Simulation summary

Task: estimate the r²SCAN result for CrMo3B4 in Cm.
Answer: density 8.059 g/cm³, mean distance to the nearest neighbour 2.046 Å, lattice constant a 6.200 Å, lattice constant b 6.089 Å, lattice constant c 4.461 Å and β of the conventional cell 110.4 °

Task: estimate the PBEsol result for Ge3SSe3Sn in Pm, monoclinic.
Answer: density 5.619 g/cm³, mean distance to the nearest neighbour 2.639 Å, lattice constant a 4.043 Å, lattice constant b 7.870 Å, lattice constant c 5.625 Å and β of the conventional cell 90.60 °

Task: estimate the r²SCAN result for Ni4Cu2Ag2In3Sn in Imm2.
Answer: density 8.319 g/cm³, mean distance to the nearest neighbour 2.531 Å, lattice constant a 5.456 Å, lattice constant b 8.440 Å, lattice constant c 9.024 Å and mean distance from In to its 6 nearest neighbours 2.655 Å

Task: estimate the r²SCAN result for HfLi2N6Zr3 in Cm, monoclinic.
Answer: density 6.474 g/cm³, mean distance to the nearest neighbour 2.186 Å, lattice constant a 16.48 Å, lattice constant b 3.242 Å, lattice constant c 5.618 Å and β of the conventional cell 109.9 °

Task: estimate the r²SCAN result for Cr5Ir4 in I4/mmm, tetragonal (remark: doubtful: two programs disagree under PBEsol).
Answer: density 14.84 g/cm³, mean distance to the nearest neighbour 2.607 Å, lattice constant a 7.919 Å and lattice constant c 3.672 Å

Q: What does r²SCAN give for Ni5OS7 in Cm, monoclinic?
A: The density is 4.577 g/cm³, the mean distance to the nearest neighbour is 2.126 Å, the lattice constant a is 10.66 Å, the lattice constant b is 6.405 Å, the lattice constant c is 5.733 Å and the β of the conventional cell is 98.40 °.

Task: estimate the r²SCAN result for AlCo4GaZr4 in C2/m, monoclinic.
Answer: density 7.352 g/cm³, mean distance to the nearest neighbour 2.510 Å, lattice constant a 8.541 Å, lattice constant b 5.221 Å, lattice constant c 7.995 Å and β of the conventional cell 117.9 °

Q: What does PBEsol give for AgAl2Co2 in I4/mmm, tetragonal?
A: The density is 7.121 g/cm³, the mean distance to the nearest neighbour is 2.510 Å and the mean distance from Ag to its 14 nearest neighbours is 2.907 Å.

Task: estimate the r²SCAN result for Hf6Ga2N in Fm-3m.
Answer: density 12.43 g/cm³, mean distance to the nearest neighbour 2.406 Å, lattice constant a 8.683 Å and mean distance from Ga to its 12 nearest neighbours 3.070 Å

Q: What does r²SCAN give for As4P4Sc3Y5 in C2/m, monoclinic?
A: The density is 4.668 g/cm³, the mean distance to the nearest neighbour is 2.786 Å, the lattice constant a is 13.79 Å, the lattice constant b is 7.958 Å, the lattice constant c is 7.953 Å and the β of the conventional cell is 125.2 °.

Q: What does HSE06 give for Ba3CaO4 in Pm-3m?
A: The density is 5.459 g/cm³, the mean distance to the nearest neighbour is 2.697 Å, the lattice constant a is 5.394 Å and the mean distance from Ba to its 6 nearest neighbours is 2.697 Å.

Q: What does HSE06 give for AgBC4PN3 in R3m?
A: The density is 1.908 g/cm³, the mean distance to the nearest neighbour is 1.380 Å, the lattice constant a is 8.162 Å, the lattice constant c is 10.85 Å, the mean distance from N to its nearest neighbour is 1.151 Å and the mean distance from P to its nearest neighbour is 1.531 Å.

Q: What does r²SCAN give for MgFe3O4 in Pm-3m?
A: The density is 5.502 g/cm³, the mean distance to the nearest neighbour is 2.129 Å, the lattice constant a is 4.258 Å, the mean distance from Fe to its 6 nearest neighbours is 2.129 Å and the mean distance from Mg to its 6 nearest neighbours is 2.129 Å.

Task: estimate the r²SCAN result for Al5CdMn in Ama2, orthorhombic.
Answer: density 4.500 g/cm³, mean distance to the nearest neighbour 2.514 Å, lattice constant a 8.611 Å, lattice constant b 6.692 Å, lattice constant c 7.743 Å and mean distance from Al to its 11 nearest neighbours 2.816 Å

Task: estimate the r2SCAN+D3(BJ) result for Hf2Zr2Se3STe4 in Cm.
Answer: density 6.617 g/cm³, mean distance to the nearest neighbour 2.751 Å, lattice constant a 26.66 Å, lattice constant b 3.846 Å, lattice constant c 6.669 Å and β of the conventional cell 104.5 °

Q: What does r²SCAN give for As3Sr in C2/m, monoclinic?
A: The density is 5.082 g/cm³, the mean distance to the nearest neighbour is 2.621 Å, the lattice constant a is 9.660 Å, the lattice constant b is 7.721 Å, the lattice constant c is 5.937 Å and the β of the conventional cell is 112.8 °.
As measured, it has a = 9.605, b = 7.665, c = 5.873 Å (X-ray diffraction, on the paper's own axes).

Q: What does r²SCAN give for P3Sc4Se in Pm-3m, cubic?
A: The density is 3.825 g/cm³, the mean distance to the nearest neighbour is 2.673 Å, the lattice constant a is 5.345 Å and the mean distance from P to its 6 nearest neighbours is 2.673 Å.

Q: What does PBEsol give for CFe3 in Pnma, orthorhombic?
A: The density is 8.254 g/cm³, the mean distance to the nearest neighbour is 1.948 Å, the lattice constant a is 4.950 Å, the lattice constant b is 6.669 Å, the lattice constant c is 4.377 Å and the mean distance from Fe to its 2 nearest neighbours is 1.960 Å.
When CFe3 (Pnma) is measured, the density is 7.694 g/cm³ (cementite) and a = 5.09 Å (oP16, on the paper's own axes).

Q: What does r²SCAN give for Bi3In4SbSn4 in P3m1, trigonal?
A: The density is 7.635 g/cm³, the mean distance to the nearest neighbour is 3.063 Å, the lattice constant a is 8.801 Å, the lattice constant c is 5.456 Å, the mean distance from Sb to its 6 nearest neighbours is 3.063 Å and the mean distance from Bi to its 6 nearest neighbours is 3.140 Å.

Q: What does HSE06 give for GaAl7Sb7As in Pmm2?
A: The density is 4.318 g/cm³, the mean distance to the nearest neighbour is 2.619 Å, the lattice constant a is 4.322 Å, the lattice constant b is 8.641 Å, the lattice constant c is 12.21 Å and the mean distance from As to its 4 nearest neighbours is 2.532 Å.

Task: estimate the r²SCAN result for Br3Cl3HgInTl in P1, triclinic.
Answer: density 4.809 g/cm³, lattice constant b 6.955 Å and mean distance from Br to its 2 nearest neighbours 2.731 Å

Q: What does PBEsol give for Br6CsLiTe in P312, trigonal?
A: The density is 3.632 g/cm³, the mean distance to the nearest neighbour is 2.804 Å, the lattice constant a is 6.963 Å, the lattice constant c is 8.134 Å and the mean distance from Br to its 2 nearest neighbours is 2.708 Å.

Q: What does r²SCAN give for CdHf4Pt4Zn3 in P-1, triclinic?
A: The density is 14.35 g/cm³, the mean distance to the nearest neighbour is 2.679 Å, the lattice constant a is 4.966 Å, the lattice constant b is 6.912 Å, the lattice constant c is 6.915 Å and the mean distance from Zn to its 12 nearest neighbours is 2.897 Å.

Q: What does HSE06 give for Cu2HgS3SiTe in Cm, monoclinic?
A: The density is 5.590 g/cm³, the mean distance to the nearest neighbour is 2.289 Å, the lattice constant a is 8.045 Å, the lattice constant b is 7.953 Å, the lattice constant c is 6.628 Å and the β of the conventional cell is 125.7 °.